ZrAlGe (P-62m); PBEsol; volume per atom 17 Å3/atom
hcp strontium (P6_3/mmc); LDA; volume per atom 49 Å3/atom; vs measured: Sr (Fm-3m): volume 56.32 Å³/atom (diffraction)
distrontium cuprate (Immm), (001) biaxial strain, ε∥ = +2.4%, ε⊥ = 0; r²SCAN; D(E) averaged from about 0.2 eV below to about 0.2 eV above EF 0.115 states/eV per atom; strain energy Es 11.44 meV/atom; mean in-plane stress (negative in compression) 4.945 GPa
Bi4AsPSe3S (Cm); r²SCAN; volume per atom 28 Å3/atom
Sn2AlNbO6 (Pmm2), same cell size and shape as Pb2AlNbO6; HSE06; calculated smallest direct gap 2.300 eV
ordered Si0.5Ge0.5 (Amm2), strained +1.5% in shear between [100] and [001]; Tersoff (force field) (remark: without LO-TO splitting); maximum zone-center phonon frequency (no LO-TO splitting) 499 1/cm; vs measured: Si0.5Ge0.5 (diamond-type random alloy, Fd-3m): highest zone-centre phonon 490 cm⁻¹ (film, 300 K, Raman scattering)
Ni5In (C2/m); HSE06 (remark: doubtful: the cell isn't fully relaxed); heat of formation -0.1 eV per atom
Li4CuNI2 (Immm); r²SCAN+D3(BJ); calculated smallest direct gap 1.588 eV